Calculated properties

Within r2SCAN+U, monoclinic AlCa₆Cr₃O₂₄Si₆ [C2/c] is found to have a volume of 10.7 Å³ per atom.
Sr2MgAu3Zn4 [P-4m2] was studied in r2SCAN meta-GGA, where its volume equals 21.4 Å³ per atom.
Within r2SCAN meta-GGA, MnGe13Si17P [Pm] is found to have a volume of 21.1 Å³ per atom.
Within r2SCAN meta-GGA, Ta5GaSi2 [I4/mcm] is found to have a volume of 16.1 Å³ per atom.
orthorhombic Bi₃In₁₃ [Amm2] was studied in r2SCAN meta-GGA, where its volume equals 27.9 Å³ per atom.
orthorhombic La₁₀Si₅Zn [Fmm2] was studied in r2SCAN meta-GGA, where its volume equals 28.5 Å³ per atom.
Within r2SCAN meta-GGA, monoclinic Mn₅Ru [C2/m] is found to have a volume of 14.1 Å³ per atom.
Within r2SCAN+rVV10, K3OCl [Pnma] is found to have a volume of 26.1 Å³ per atom.
monoclinic Se₂Te₅Y₅ [C2/m] was studied in r2SCAN+rVV10, where its volume equals 29.9 Å³ per atom.
Within r2SCAN meta-GGA, trigonal AgF₆IrSr [P3̄1c] is found to have a volume of 14.1 Å³ per atom.
Within r2SCAN meta-GGA, tetragonal Hf₂Pt₉Zr [P4/mmm] is found to have a volume of 16.1 Å³ per atom.
Within r2SCAN meta-GGA, BaAg3Au [I4mm] is found to have a volume of 24.5 Å³ per atom.
triclinic Na₄PuO₄(OH)₃·2H₂O [P1̄] was studied in r2SCAN+U, where its volume equals 10.9 Å³ per atom. As measured, it has a volume of 11.02 Å³/atom (100 K, diffraction).
Within r2SCAN meta-GGA, tetragonal Al₃Ca₅ [I4/mcm] is found to have a volume of 31.2 Å³ per atom.
Within r2SCAN+rVV10, orthorhombic Np₂Rb₃S₇ [Cmmm] is found to have a volume of 27.9 Å³ per atom.
Within r2SCAN meta-GGA, orthorhombic C₂InLiN₄ [Pbcn] is found to have a volume of 11.8 Å³ per atom.
orthorhombic Bi₃RhSr [Pmn2₁] was studied in r2SCAN+rVV10, where its volume equals 28.6 Å³ per atom.
monoclinic Cu₂InMg₂ [C2/m] was studied in r2SCAN meta-GGA, where its volume equals 17.6 Å³ per atom.
Within r2SCAN+rVV10, C19H15OP [P-1] is found to have a volume of 9.8 Å³ per atom.
Within r2SCAN+rVV10, Ba4BiSbO [I4mm] is found to have a volume of 36.6 Å³ per atom.
Within r2SCAN+rVV10, monoclinic Te₈Ti₅ [C2/m] is found to have a volume of 25.7 Å³ per atom.
tetragonal As₄CrLa₂Pt₃ [P4̄m2] was studied in r2SCAN meta-GGA, where its volume equals 19.9 Å³ per atom.
triclinic Hf₃La₄O₁₂ [P1̄] was studied in r2SCAN meta-GGA, where its volume equals 14.6 Å³ per atom.
orthorhombic BiPd₄ [Imma] was studied in r2SCAN meta-GGA, where its volume equals 17.0 Å³ per atom.